{"formula": "La8Al2Ge", "sg": "C2/m, #12", "xc": "r²SCAN", "volume per atom [Å³/atom]": 31}
{"formula": "HfRhAs", "sg": "P-62m, #189", "xc": "GGA-PBEsol", "volume per atom [Å³/atom]": 16}
{"formula": "delafossite RhPdO2", "xc": "r²SCAN", "volume per atom [Å³/atom]": 12}
{"formula": "Ca2AgGaSe4", "sg": "I-42m, #121", "xc": "GGA-PBEsol", "volume per atom [Å³/atom]": 29}
{"formula": "HfIr3", "sg": "Pm-3m, #221", "xc": "OFR2", "volume per atom [Å³/atom]": 15, "measured": "volume 15.13 Å³/atom (diffraction)"}
{"formula": "Nb6VPd", "sg": "I4/mmm, #139", "xc": "GGA-PBEsol", "volume per atom [Å³/atom]": 17}
{"formula": "Ca2SnTe3", "sg": "Immm, #71", "xc": "r²SCAN", "volume per atom [Å³/atom]": 33}
{"formula": "Rb2NaHgF6", "sg": "I4/m, #87", "xc": "PET-MAD-S 1.6 (machine-learned potential)", "volume per atom [Å³/atom]": 17}
{"formula": "NiSnSb", "sg": "R-3m, #166", "xc": "LDA", "volume per atom [Å³/atom]": 20}
{"formula": "WRuNi2", "sg": "I4/mmm, #139", "xc": "r²SCAN", "volume per atom [Å³/atom]": 13}
{"formula": "ScNbFeGe2", "sg": "C2/m, #12", "xc": "r²SCAN", "volume per atom [Å³/atom]": 16}
{"formula": "Nb4Mo3Ir", "sg": "Pmmm", "xc": "r²SCAN", "volume per atom [Å³/atom]": 17}